Simulation summary

hafnium tin selenide (HfSn₂Se₆) (R3̄, #148)
functional: r2SCAN+D3(BJ)
calculated band gap: 0.4 eV

Ba₂ZnO₂Cl₂ (C2/m, #12)
functional: MACE-MPA-0 (machine-learned potential)
shear modulus (Hill average): 11.80 GPa
Young's modulus (Hill average): 31.62 GPa
Poisson's ratio (Hill average): 0.340
longitudinal speed of sound in a polycrystal: 3.363 km/s
transverse speed of sound in a polycrystal: 1.656 km/s
elastic Debye temperature: 190.8 K

In₂S₂Te (I4₁md, #109)
functional: WC
formation energy: -0.5 eV/atom

Ga₅N₃As₂ (R3m, #160)
functional: rev-vdW-DF2
calculated band gap: 0.0 eV

Ga₂Al₂N₃P (P3m1, #156)
functional: DFT-PBEsol
density of states within about 0.2 eV of the Fermi level: 0.090 states/eV per atom
shear modulus (Hill average): 76.54 GPa
Young's modulus (Hill average): 195.9 GPa
elastic constant C11: 255.8 GPa
elastic constant C12: 92.90 GPa
elastic constant C13: 88.24 GPa

copper gallium chloride (CuGaCl₄) (I4̄, #82), (001)-plane biaxial strain: -1%
functional: DFT-PBEsol
remark: without LO-TO splitting
highest zone-center phonon frequency: 352 cm-1

LaYZnAl (Imm2)
functional: r2SCAN+rVV10
density of states within about 0.4 eV of the Fermi level: 0.689 states/eV per atom

HfPdGa (P-6m2)
functional: DFT-PBEsol
volume: 17 Å³/atom
measured: HfPdGa (P-62c): volume = 16.99 Å³/atom (293 K, diffraction)